DFT results

A (110) slab of Cu4Zn in I4/m, No. 87 (12.3 Å thick film) was studied in RPBE, where its electron work function equals 4.12 eV. Within DFT (PBE), a film, in (001) orientation, of HfC (about 12 Å thick, with niobium in place of the outermost hafnium) is found to have an electron work function of 3.66 eV. A (11-20) slab of δ-WN in P-6m2, No. 187 (8.6 Å thick film) was studied in revPBE, where its electron work function equals 4.16 eV. In the lab, WN (phase not stated) shows a work function of 5 eV (capacitor top electrode material). A sheet of ZrTe2 in P-3m1 (1 layer) was studied in DFT-LDA, where its electron work function equals 5.13 eV. A sheet of C in R-3m (3 layers) was studied in HSE06 hybrid DFT (remark: doubtful), where its electron work function equals 4.34 eV. In the lab, C (graphene monolayer, P63/mmc) shows a work function of 4.4 eV (monolayer, UPS). A (11-20) slab of FePtNi in P3m1, No. 156 (4.0 Å thick film) was studied in DFT (PBEsol), where its electron work function equals 4.84 eV. The (0001) surface of Cu2ZrP2 in P-3m1 (18.2 Å film) was studied in vdW-DF-C09, where its electron work function equals 4.70 eV. Within rev-vdW-DF2, the (11-20) surface of FeCo2 in P-6m2 (7.3 Å film) is found to have an electron work function of 4.50 eV.